We ran DFT (PBE) on the ZrMoN2(11-20) surface (space group #187) (7.5 Å thick) (remark: doubtful: it includes the strain energy of another functional's geometry) and found that its surface energy σ is 1.96 J/m2.
When rutile-type WO2 is calculated with revPBE, the density of electronic states g(E) within roughly 0.2 eV on either side of the Fermi level is 0.267 states/eV per atom.
We ran DFT-LDA on the ferroelectric LiNbO3(11-20) surface (10.4 Å thick) and found that its ionization potential is 6.99 eV.
When neutral interstitial lithium (Li_{i}) in Al3N2P (space group #156) (24-atom supercell) is calculated with DFT (PBE), the density of electronic states g(E) within roughly 0.4 eV on either side of the Fermi level is 0.126 states/eV per atom.
We ran HSE06@PBE on the (0001) surface of ilmenite-type MgSnO3 (space group R-3) (4.7 Å film) and found that its calculated bandgap is 4.73 eV. When MgSnO3 (phase not stated) is measured, the optical gap is 3.38 eV (film, direct allowed, spray-deposited from 1:1 Mg:Sn solution, annealed at 500 C, Tauc plot).
We ran DFT-LDA on a neutral Ti-on-Hf antisite in Hf2TiSe6 (space group P-3m1) (36-atom cell) (remark: doubtful) and found that its density of electronic states g(E) within roughly 0.4 eV on either side of the Fermi level is 0.239 states/eV per atom.
We ran DFT-LDA on the (010) surface of AlNbO4 (space group Cmmm) (6.5 Å film) and found that its surface energy σ is 0.56 J/m2.
When Be2Cd2Se3Te (space group #25) is calculated with SevenNet-l3i5 (machine-learned potential), the mean atomic volume is 24.6 Å³ per atom.
When the Na2LiSn(10-10) surface (space group #194) (8.7 Å thick) is calculated with DFT-LDA, the vacuum work function is 3.01 eV.
We ran HSEsol on the SnSi2CGe2(11-20) surface (space group #156) (5.7 Å thick) (remark: doubtful: the cell's symmetry or starting geometry may have kept it from a lower structure) and found that its vacuum work function is 5.14 eV.
We ran LAK on manganese at a substitutional site (MnFe) in alpha-Fe (1 of 32 replaced) (remark: doubtful: it includes the strain energy of another functional's geometry) and found that its energy of substitution is 1.11 eV.
When the TiNbP2(100) surface (space group #44) (6.6 Å thick) is calculated with DFT (PBEsol) (remark: doubtful: it includes the strain energy of another functional's geometry), the surface energy σ is 2.62 J/m2.
When As substituting for Te (site 1 of 5) in WMo3Se3Te5 (space group P3m1) (1 in 15) is calculated with rev-vdW-DF2, the energy of substitution is 0.65 eV.
We ran rVV10 on a freestanding sheet of orthorhombic GeS (3 layers thick) and found that its ionization potential is 5.12 eV. Experiment gives GeS (orthorhombic (GeS-type, Pnma)) an ionisation energy of 5.7 eV (photoemission).
When substitutional germanium on the gallium site (GeGa) in GaBSb2 (space group #160) (14.3% Ge doping) is calculated with DFT (PBE), the lattice parameter along the a axis is 4.046 Å, the lattice parameter c is 20.36 Å, the mean dopant–neighbour distance over the 4 closest atoms is 2.644 Å and the relative change in mean atomic volume is 0.481 %.
We ran DFT (PBEsol) on Ag2NiSn (space group P4/nmm) and found that its lattice parameter along the a axis is 4.216 Å, its lattice parameter c is 7.257 Å, its crystallographic density Dx is 10.12 g cm⁻³, its mean nearest-neighbor separation is 2.692 Å and its minimum interatomic distance is 2.600 Å.